compound  symmetry  theory  result  measured
Tl₂AgBr₂Cl  Cmc2₁  r²SCAN with spin–orbit coupling  valence-band spin splitting Δ_v 7 meV; spin-splitting energy ΔE (CB) 13 meV  -
hafnium zirconium arsenide (HfZrAs₂)  P6₃mc  r²SCAN  average QTAIM atomic volume of Hf 14.2 Å³; average QTAIM atomic volume of Zr 14.6 Å³; average QTAIM atomic volume of As 25.9 Å³  -
rutile-type PdF₂  P4₂/mnm  r²SCAN shifted to the HSE06 gap  long-wavelength limit of the optical refractive index n_∞ 1.90; electronic part of the relative permittivity (ε_el) 3.61; real part of the complex refractive index at 589 nm 2.00; birefringence in the long-wavelength limit 0.053; optical anisotropy Δn (589 nm) 0.085; reciprocal dispersive power 11  -
Li6WP4  P63mc  r²SCAN with spin–orbit coupling  band gap E_g including spin-orbit coupling (r2SCAN) 1.46 eV  -
Mg2PtCu3  R-3m  r²SCAN  ε_2 at 3 eV excluding the intraband (Drude) term 8.5; ε_2 at 5 eV excluding the intraband (Drude) term 5.1  -
intermetallic ZrV₆Sn₆  P6/mmm  r²SCAN  occupation n_5p per Sn atom 2.9; E_F-referenced center of mass of the occupied Sn 5p partial DOS -3.20 eV  -
C₁₅H₁₈ClNO  P-1  r²SCAN+rVV10  ΔH_f -0.08 eV atom⁻¹  -
TiNiSi-type LaPtSn  -  r²SCAN  mean atomic volume 24.2 Å³/atom  volume 23.63 Å³/atom (diffraction)
intermetallic La₅Fe₂Ag  I4/mcm  r²SCAN  occupation n_4d per Ag atom 9.7; E_F-referenced center of mass of the occupied Ag 4d partial DOS -5.02 eV  -
sodium chromium protactinium telluride (Na₃Cr₂PaTe₆)  C2/m  r²SCAN+rVV10  mean atomic volume 28.1 Å³/atom  -
iron aluminum fluoride (FeAl₂F₉)  P-3m1  r²SCAN+U  E(VB) − E(VB−1) in the spin channel of the valence-band maximum 0.00 eV  -
intermetallic Nb₁₃Pd₃  Amm2  r²SCAN  occupation n_4d per Nb atom 4.2; E_F-referenced center of mass of the occupied Nb 4d partial DOS -1.96 eV; occupation n_4d per Pd atom 9.1; E_F-referenced center of mass of the occupied Pd 4d partial DOS -3.76 eV  -
intermetallic Zr₃Ag₄Zn₂  Cccm  r²SCAN  average QTAIM charge of Zr 1.17 e; average QTAIM charge of Ag -0.72 e; average QTAIM charge of Zn -0.31 e  -
intermetallic LaYZnGa  F-43m  r²SCAN  occupation n_3d per Zn atom 9.9; E_F-referenced center of mass of the occupied Zn 3d partial DOS -7.26 eV; occupation n_4s per Ga atom 1.2; E_F-referenced center of mass of the occupied Ga 4s partial DOS -5.95 eV; occupation n_4p per Ga atom 2.4; E_F-referenced center of mass of the occupied Ga 4p partial DOS -1.46 eV  -
lanthanum gold zinc germanide (La₂AuZn₄Ge₃)  P-4m2  r²SCAN  ε_2 at 0.5 eV excluding the intraband (Drude) term 45; ε_2 at 0.75 eV excluding the intraband (Drude) term 32; ε_2 at 1 eV excluding the intraband (Drude) term 34; ε_2 at 1.25 eV excluding the intraband (Drude) term 27; ε_2 at 1.5 eV excluding the intraband (Drude) term 26; ε_2 at 2 eV excluding the intraband (Drude) term 25  -
CsLuTe2  P63/mmc  r²SCAN+rVV10  ΔH_f -1.58 eV atom⁻¹  -